| Formula | Symmetry | System | Functional | Volume [Å³ per atom] | experiment |
|---|---|---|---|---|---|
| CoNbSe4 | P-6m2 | -1.5% biaxial strain in the (0001) plane | vdW-DF-C09 | 19.1 | - |
| Sc2AlAs3 | P-6m2 | - | PBE | 20.5 | - |
| La2 O9 Ti3 Y1 | P-3m1 | external pressure of 8 GPa | PBE | 11.7 | - |
| Al1 Ga1 In2 P4 | P1 | ordering with Cm symmetry, 54% of pairs unlike | GFN1-xTB (tight binding) | 23.9 | - |
| O5 Sn1 W1 | Pmc2_1 | - | rev-vdW-DF2 | 15.5 | - |
| Hf1 O5 W1 | I4mm | external pressure of 3 GPa | PBE | 19.1 | - |
| Ga1 In1 N2 | P3m1 | +3% equibiaxial strain in (0001) | PBEsol | 14.0 | - |
| Ga2Sb2Se3Te3 | Cm | - | PBE+D3(BJ) | 26.1 | - |
| ScAlPAs | Pmm2 | - | revPBE | 25.2 | - |
| Au1 Cu1 Ni1 Sn1 | F-43m | - | PBEsol | 15.1 | - |
| MgZrO3 | Amm2 | - | PBEsol | 14.0 | - |
| Pt1 S2 Se2 Ti1 | Pm | - | PBE+D3(BJ) | 19.4 | - |
| Ge2Si | Pmn21 | - | LDA | 21.4 | - |
| NbSiAs | P4/nmm | - | BLYP | 17.3 | volume 16.04 Å³/atom (diffraction) |
| Cd1 In4 O8 Zn1 | F-43m | +2% equibiaxial strain in (110) | MACE-MPA-0 (machine-learned potential) | 14.2 | - |
| Bi3 Sb1 Te6 | R3m | - | PET-MAD-S 1.6+D3(BJ) (machine-learned potential) | 34.5 | - |
| Mo1 O6 W1 | Cmm2 | -1.5% uniaxial strain parallel to [001] | PET-OMAD-S (machine-learned potential) | 13.9 | - |
| NbPF | P-6m2 | - | rev-vdW-DF2 | 15.8 | - |
| Al1 Ni1 Ti1 | Amm2 | - | LDA | 13.2 | - |
| Ca1 Hf1 P4 Pd4 | C2/m | +1% uniaxial strain parallel to [010] | MACE-MPA-0 (machine-learned potential) | 16.3 | - |
| CsCl-type RuAl | - | +1.2% uniaxial strain parallel to [110] | PET-MAD-S 1.6 (machine-learned potential) | 13.3 | unstrained RuAl (Pm-3m): volume 13.39 Å³/atom (diffraction) |
| Ge1 Se1 Sn1 Te1 | P4/mmm | - | PBE | 28.4 | - |
| Ga1 In3 Sb4 | P-43m | - | PET-OMat-S (machine-learned potential) | 34.9 | - |
| Al1 Cu1 Ni1 Ru1 | P4mm | +2% uniaxial strain parallel to [001] | RPBE | 12.9 | - |